First-principles data

Crystal; Theory; Volume [Å³/atom]; lab value
NiAs-type PtBi; r²SCAN; 23.0; volume 22.13 Å³/atom (diffraction)